rev-vdW-DF2 run on WMoSeTe3 in P3m1, As substituting for Te (site 2 of 3), 16.7% As finished: mean dopant-site bond length (CN = 3) = 2.530 Å, relative change in volume per atom = -4.075 %
SevenNet-0 (machine-learned potential) run on Ga5P4Sb in I-4m2 (remark: without LO-TO splitting) finished: maximum zone-center phonon frequency (no LO-TO splitting) = 322 1/cm
DFT (PBE) run on MgIn2Sn in Cmmm finished: calculated Eg = 0.0 eV
DFT (PBEsol) run on YCu2 in Imma, (100) surface, 6.4 Å film finished: surface energy per unit area = 1.5 J/m²
DFT (PBE) run on Zn3CdSe4 in P-43m finished: density = 5.171 g cm⁻³, average nearest-neighbour interatomic distance = 2.518 Å, lattice parameter a = 5.853 Å, average distance between Cd and its 4 nearest neighbours = 2.649 Å, average distance between Zn and its 4 nearest neighbours = 2.499 Å
PET-MAD-S 1.6+D3(BJ) (machine-learned potential) run on CaPbI4 in P2/m finished: volume per atom = 41 Å³/atom
PET-MAD-S 1.6 (machine-learned potential) run on In2AlGaS6 in R3 finished: ΔEf = -0.8 eV per atom
DFT (PBE) run on YScPt2Bi2 in P-4m2, Se substituting for Bi (site 2 of 2), 1 in 8 (remark: doubtful: it includes the strain energy of another functional's geometry) finished: ΔE_sub = 0.1 eV
DFT-LDA run on WTi5C6 in C2/m, (100) slab, slab thickness = 12.8 Å finished: work function = 4.4 eV
DFT (PBEsol) run on Si4Ge3Sn in P3m1, neutral Si monovacancy (next to 3 Ge and 1 Si), simulation box of 32 atoms finished: average outward breathing displacement of the defect's nearest neighbours = -0.167 Å, maximum atomic displacement in the host lattice = 0.286 Å
HSE06@PBE run on cubic perovskite LiBaF3, neutral F monovacancy, simulation box of 40 atoms finished: calculated largest energy gap near the Fermi level = 6.714 eV, calculated occupied-unoccupied gap = 1.435 eV, total magnetic moment per cell = 1 μB, largest local magnetic moment (spin contribution) = 0.023 μB; vs experiment: undoped LiBaF3 (Pm-3m): optical gap 10.08 eV (single crystal, VUV absorption edge)
DFT (PBE) run on Na5CoSO2 in P4/mmm, neutral Na interstitial, relative to the pure elements, supercell of 36 atoms finished: ΔEf = 0.9 eV
DFT (PBE) run on Ga2Sc5InN8 in P1 finished: average electron effective mass = 0.30 mₑ
DFT (PBEsol) run on Al2TeSe, neutral Se monovacancy in a sheet, simulation box of 36 atoms finished: calculated largest energy gap near the Fermi level = 0.907 eV, calculated occupied-unoccupied gap = 0.907 eV
rev-vdW-DF2 run on beta-Co, (001) slab, slab thickness = 8.7 Å finished: work function = 5.0 eV; vs experiment: Co (fcc, Fm-3m): work function 5 eV
DFT-LDA run on Ga4P3As in P-4m2, Si incorporated on the Ga sublattice (next to 4 P), 1 out of 16 finished: lattice parameter a = 3.875 Å, unit-cell parameter c = 10.70 Å, mean dopant-site bond length (CN = 4) = 2.270 Å, relative change in volume per atom = -0.594 %
DFT (PBE) run on HfZr3C3N in R3m, W incorporated on the Hf sublattice, 1 out of 4 (remark: doubtful: it includes the strain energy of another functional's geometry) finished: ΔE_sub = 3.1 eV
DFT (PBEsol) run on monoclinic ZrO2 in P2_1/c, (001) slab, slab thickness = 7.8 Å finished: CBM depth below vacuum = 3.3 eV; vs experiment: ZrO2 (phase not stated): electron affinity 2.07 eV
DFT (PBE) run on FeB in Pnma, (001) slab, slab thickness = 7.9 Å finished: N(E) within ~0.2 eV of EF = 0.633 states/eV per atom, near-EF spin polarization = -41.49 %, largest local magnetic moment (spin contribution) = 1.840 μB
DFT (PBE) run on Sn2SeTe in R-3m, Bi incorporated on the Se sublattice, 1 out of 7 finished: lattice parameter a = 4.417 Å, unit-cell parameter c = 21.81 Å, mean dopant-site bond length (CN = 6) = 3.120 Å, relative change in volume per atom = 1.664 %
DFT (PBE) run on HfSeTe in P3m1 finished: N(E) within ~0.2 eV of EF = 0.175 states/eV per atom, mean Fermi velocity ⟨vF⟩ = 3.960 10⁵ m/s
DFT (PBEsol) run on Cu3In2AlO6 in C2/m (remark: without LO-TO splitting) finished: maximum zone-center phonon frequency (no LO-TO splitting) = 726 1/cm
PBEsol+D3(BJ) run on zinc-blende GaP, (110) slab, slab thickness = 3.8 Å finished: calculated Eg = 1.7 eV; vs experiment: bulk GaP (F-43m): band gap 2.26 eV (approximate)
r2SCAN meta-GGA run on PdCo2Si6 in P-3m1 finished: volume per atom = 14 Å³/atom
DFT (PBEsol) run on ZnTe, (10-10) film, thickness ~7 Å, Se replacing the outermost Te atoms finished: ionisation energy = 5.7 eV
DFT (PBE) run on Na3Cl2I in P-3m1, S substituting for I, 1 in 4 finished: calculated largest energy gap near the Fermi level = 2.756 eV, calculated occupied-unoccupied gap = 0.000 eV
PET-OMat-S (machine-learned potential) run on Hf3ZrN4 in Pm-3m finished: polycrystalline shear wave velocity = 3.333 km s⁻¹, elastic-constant Debye temperature TD = 485.8 K
r2SCAN meta-GGA run on ZrTiSi2 in Pmc2_1, neutral Zr monovacancy, simulation box of 32 atoms finished: N(E) within ~0.4 eV of EF = 0.439 states/eV per atom
PBE0@PBE run on InGaS2 in R3m, sheet, N = 2 layers (remark: doubtful) finished: ionisation energy = 6.5 eV
DFT (PBE) run on wurtzite InN in P63mc, (11-20) surface, 7.2 Å film finished: surface energy per unit area = 1.2 J/m²
MACE-MPA-0 (machine-learned potential) run on CrMnTe2 in R3m (remark: without LO-TO splitting) finished: maximum zone-center phonon frequency (no LO-TO splitting) = 198 1/cm
DFT (PBEsol) run on PtCuO2 in Pmna, (110) slab, slab thickness = 8.2 Å finished: work function = 5.1 eV